{"compound": "SrPd2Ga2", "space_group": "I4/mmm", "method": "LDA", "remark": "doubtful: it relaxed to a cell whose proportions differ from the given one's by over 8%", "calculated band gap [eV]": 0.00}
{"compound": "rhombohedral Cr4TaC5", "space_group": "R-3m", "system": "ferromagnetic order", "method": "PBEsol", "calculated band gap [eV]": 0.00}
{"compound": "RuOCl2", "system": "freestanding sheet, in-plane εxx = εyy = +1%", "method": "PBEsol", "calculated band gap [eV]": 0.00}
{"compound": "V", "space_group": "Im-3m", "method": "LDA", "calculated band gap [eV]": 0.00, "experiment": "band gap = 0 eV (a metal, no gap)"}
{"compound": "monoclinic TaScCl8", "space_group": "P2", "system": "under biaxial strain of +2% in the (001) plane, other dimensions fixed", "method": "HSE06", "calculated band gap [eV]": 3.17}
{"compound": "rhombohedral Sn3PO4F3", "space_group": "R3", "system": "+1.6% [1-100] uniaxial strain", "method": "HSE06@PBE", "calculated band gap [eV]": 4.80, "experiment": "unstrained Sn3PO4F3 (R3): band gap = 4.31 eV (powder, 295 K, diffuse reflectance)"}
{"compound": "rhombohedral titanium(III) oxyfluoride (TiOF)", "space_group": "R-3m", "method": "r2SCAN", "calculated band gap [eV]": 0.00}
{"compound": "monoclinic scandium orthoaluminate (ScAlO3)", "space_group": "C2/m", "system": "lattice fixed to that of GaAlO3", "method": "PBE", "calculated band gap [eV]": 4.09}
{"compound": "orthorhombic ordered GaP0.5As0.5", "space_group": "Cmm2", "system": "-3% uniaxial deformation along [100], cell otherwise fixed", "method": "PBEsol", "calculated band gap [eV]": 0.97, "experiment": "unstrained GaP0.5As0.5 (alloy, F-43m): band gap = 2.05 eV"}
{"compound": "SnGe3Br8", "space_group": "P-6m2", "method": "PBE", "calculated band gap [eV]": 1.67}
{"compound": "monoclinic Cd6Se5Te", "space_group": "Cm", "system": "under biaxial strain of +0.75% in the (010) plane", "method": "PBEsol", "calculated band gap [eV]": 0.23}
{"compound": "orthorhombic TiZr2SiO8", "space_group": "Cmmm", "method": "PBE0", "calculated band gap [eV]": 4.01}